Simulation summary

WC predicts that monoclinic PdNiSi2 (space group P21/m, #11) ((001)-plane biaxial strain: +1%, cell clamped out of plane) has a calculated band gap of 0.0 eV. rVV10 predicts that tetragonal SnGeO2 (space group P4/nmm, #129) ((001)-plane biaxial strain: +1.5%, cell clamped out of plane) has a ⟨d_NN⟩ of 2.203 Å, a smallest first-neighbour distance of tin of 2.256 Å and a longest Sn–X distance (X = first-shell neighbor) of 2.256 Å. DFT-HSE06 predicts that YF3 (space group Pm-3m) (started as Pm-3m) has a calculated band gap of 9.3 eV. rigid-ion Morse (force field) gives orthorhombic BaSrZr2O6 (space group Amm2, #38) (relaxed from orthorhombic Amm2) (remark: doubtful) a mean atomic volume of 15 A^3/atom. GW (G0W0 from PBEsol) gives Ca3CdO4 (space group Cmmm) a calculated band gap of 4.2 eV. DFT-r2SCAN predicts that hexagonal Co3Zn2O8 (space group P63mc, #186) (biaxially strained by +0.5% in the (0001) plane) has a mean atomic volume of 10 A^3/atom. rigid-ion Morse (force field) predicts that ZrTi3O8 (space group C222) (-1.2% biaxial strain in the (100) plane) has a strain energy per atom of 3.072 meV atom⁻¹ and an average in-plane stress (tensile positive) of -3.385 GPa. Experiment gives Ba2ZrTiO6 (alloy, Pm-3m) a band gap of 3.3 eV (diffuse reflectance). GW (G0W0 from PBE) gives tetragonal Ba2ZrTiO6 (space group P4mm, #99) (initial symmetry: Cm (No. 8)) a calculated band gap of 3.9 eV.